DFT results

Q: What does PBEsol give for InKSi in P-6m2, #187?
A: The mean atomic volume is 30.9 Å³/atom.

Task: estimate the BEEF-vdW result for B1 CdO.
Answer: mean atomic volume 13.9 Å³/atom
As measured, it has a volume of 12.95 Å³/atom (diffraction).

Q: What does r2SCAN+rVV10 give for AgCaSeI in R-3m, #166?
A: The mean atomic volume is 29.0 Å³/atom.

Q: What does PBEsol give for α-SnS (+2.4% biaxial strain in the (010) plane) (remark: doubtful: it relaxed to a cell whose proportions differ from the given one's by over 8%)?
A: The mean atomic volume is 24.2 Å³/atom.
As measured, unstrained SnS (Pnma) has a volume of 24.54 Å³/atom (diffraction).

Q: What does HSE06 give for InGa3PSbAs2 in Pmm2?
A: The mean atomic volume is 25.0 Å³/atom.

Task: estimate the HSE12s result for TiAs in P-6m2 (-1% biaxial strain in the (0001) plane).
Answer: mean atomic volume 17.0 Å³/atom

Task: estimate the optB88-vdW result for Si2CN4 in Aea2, #41.
Answer: mean atomic volume 13.2 Å³/atom

Task: estimate the r2SCAN+D3(BJ)-ATM result for Sr2GeO4 in P21/m, #11 (at 2 GPa).
Answer: mean atomic volume 15.0 Å³/atom

Task: estimate the PBEsol result for Ba4SbI4Cl in Immm, #71.
Answer: mean atomic volume 43.8 Å³/atom

Q: What does optB88-vdW give for L12 InPt3 in Pm-3m, #221 (+2.25% uniaxial strain along [111])?
A: The mean atomic volume is 17.0 Å³/atom.
Measurements on unstrained InPt3 (Pm-3m) find a volume of 15.86 Å³/atom (diffraction).

Q: What does PET-OMAD-S (machine-learned potential) give for VSe in P-6m2, #187?
A: The mean atomic volume is 14.8 Å³/atom.
Experimentally, VSe (P63/mmc) has a volume of 16.59 Å³/atom (diffraction).

Q: What does optB88-vdW give for Zn2OsY3 in P4/mmm, #123?
A: The mean atomic volume is 21.8 Å³/atom.

Task: estimate the LDA result for Zr3C2 in P-3m1, #164 (+1.5% biaxial strain in the (11-20) plane).
Answer: mean atomic volume 15.3 Å³/atom

Task: estimate the r2SCAN+rVV10 result for HfZrPtTe6 in Cm.
Answer: mean atomic volume 29.7 Å³/atom

Q: What does HSE12s give for La4Zn4Ge2InSn in Imm2?
A: The mean atomic volume is 25.2 Å³/atom.

Task: estimate the r2SCAN+rVV10 result for V2S3 in R-3c, #167 (at 4 GPa).
Answer: mean atomic volume 15.0 Å³/atom

Task: estimate the HISS result for TlSe-type In0.5Ga0.5Te (+1% biaxial strain in the (110) plane).
Answer: mean atomic volume 31.0 Å³/atom

Q: What does PBEsol give for InZnY2 in P4/mmm, #123?
A: The mean atomic volume is 23.6 Å³/atom.

Task: estimate the MACE-MPA-0 (machine-learned potential) result for Sr2Co3Ge in R-3m.
Answer: mean atomic volume 18.0 Å³/atom

Q: What does PBEsol give for Si3Sn in C2/m?
A: The mean atomic volume is 23.2 Å³/atom.

Q: What does r2SCAN+D3(BJ)-ATM give for Au2BaO2 in I41/amd, #141?
A: The mean atomic volume is 18.9 Å³/atom.

Task: estimate the r2SCAN+SOC result for Cu2ScBaSi2 in P-3m1, #164.
Answer: mean atomic volume 20.0 Å³/atom

Task: estimate the PET-OMAD-S (machine-learned potential) result for BaCd2P2 in I4/mmm, #139.
Answer: mean atomic volume 23.7 Å³/atom

Task: estimate the HSE06 result for CdSiTeO6 in P312.
Answer: mean atomic volume 11.4 Å³/atom

Task: estimate the r2SCAN result for ordered AlAs0.5Sb0.5 in R3m, #160.
Answer: mean atomic volume 26.1 Å³/atom

Task: estimate the LDA result for GaSrN in P4/nmm, #129.
Answer: mean atomic volume 17.7 Å³/atom

Q: What does HISS give for ZnTi2Zr3 in P4/mmm, #123?
A: The mean atomic volume is 20.0 Å³/atom.

Q: What does r2SCAN give for IrCuAl2 in P63mc?
A: The mean atomic volume is 14.5 Å³/atom.

Task: estimate the r2SCAN result for Ba3Tl2O5Se in P4/mmm.
Answer: mean atomic volume 20.2 Å³/atom

Task: estimate the Stillinger-Weber (force field) result for Cd4SSeTe2 in R3m, #160.
Answer: mean atomic volume 29.9 Å³/atom

Task: estimate the PET-OMat-S (machine-learned potential) result for Ga3InAs3P in Pm, #6.
Answer: mean atomic volume 24.5 Å³/atom

Q: What does GFN1-xTB (tight binding) give for InB3N4 in P-4m2, #115?
A: The mean atomic volume is 8.4 Å³/atom.